Calculated properties

With PET-MAD-S 1.6 (machine-learned potential), we obtain for bismuth antimonate (Cmmm, #65) (+0.8% axial strain in the [010] direction) an atomic volume of 14.4 Å³/atom. Experimentally, unstrained BiSbO4 (C2/c) has a volume of 12.86 Å³/atom (293 K, diffraction).
Calculations on wurtzite gallium(III) nitride (under biaxial strain of +1% in the (0001) plane) with PET-MAD-S 1.6+D3(BJ) (machine-learned potential) yield an E_strained − E_unstrained of 2.993 meV per atom and a half-trace of the in-plane stress tensor (compression negative) of 4.206 GPa.
With vdW-DF-cx, we obtain for tantalum(V) oxide (Pmmn, #59) a theoretical smallest direct gap of 2.679 eV. When Ta2O5 (Amm2) is measured, the band gap is 4.0 eV (powder, diffuse reflectance).
Calculations on TiWGe2Si2 (Amm2, #38) with PET-OMat-S (machine-learned potential) yield a ΔE_f of -0.22 eV atom⁻¹.
With PBEsol, we obtain for TiSi (Cmmm) a minimum optical phonon frequency ω_min at the Γ point (imaginary modes negative) of 149.8 cm^-1.
With MACE-MPA-0 (machine-learned potential), we obtain for Ba2ScTaO6 (Pmm2) (-3% uniaxial strain along [100]) an E_strained − E_unstrained of 10.76 meV per atom and a uniaxial tensile stress (negative in compression) of -8.080 GPa.
With PBEsol, we obtain for K3Ca2SbO6 (Fddd, #70) ([001]–[010] shear strain: +2.25%) an average nearest-neighbor distance ⟨d_NN⟩ of 2.240 Å, a distance from potassium to the closest atom in its first coordination shell of 2.590 Å and a distance from K to its farthest first-shell neighbor of 2.851 Å.
With rev-vdW-DF2, we obtain for ZnGeO2 (C2/m, #12) an atomic volume of 12.0 Å³/atom.
Calculations on YbZrWO6 (P4mm, #99) with r2SCAN (remark: doubtful: it includes the strain energy of another functional's geometry) yield a ΔE_f of -3.15 eV atom⁻¹.
Calculations on CsKTeCl6 (F-43m, #216) with PET-MAD-S 1.6 (machine-learned potential) yield an atomic volume of 30.9 Å³/atom.
With PBE, we obtain for Ruddlesden-Popper Ba3Zr2S7 (I4/mmm, #139) (under biaxial strain of -0.8% in the (001) plane) an atomic volume of 26.8 Å³/atom. Measurements on unstrained Ba3Zr2S7 (I4/mmm) find a volume of 26.55 Å³/atom (295 K, diffraction).
With PBEsol, we obtain for ScCoH2 (Pmmm, #47) (remark: without LO-TO splitting) a highest phonon wavenumber at q = 0 (without LO–TO splitting) of 1593 cm^-1.
Calculations on GaBN2 (Pmm2) with GW (G0W0@PBE) yield a theoretical smallest direct gap of 3.740 eV.
With PBEsol, we obtain for wurtzite boron nitride (+2% (11-20) biaxial strain, out-of-plane dimension fixed) a minimum optical phonon frequency ω_min at the Γ point (imaginary modes negative) of 463.2 cm^-1 and a mean clamped-ion dielectric constant of 4.693. Experimentally, unstrained BN (zincblende, F-43m) has an electronic permittivity of 4.5.
Calculations on Ba2LaTaO6 (R-3, #148) (-2.25% axial strain in the [0001] direction) with PBE yield a mean lateral strain ε_lat of 0.628 %.
Calculations on MgZn3S4 (Pm) (-1.2% uniaxial strain along [010]) with PBEsol yield a distance from S to its farthest first-shell neighbor of 2.439 Å and a mean lateral strain ε_lat of 0.365 %.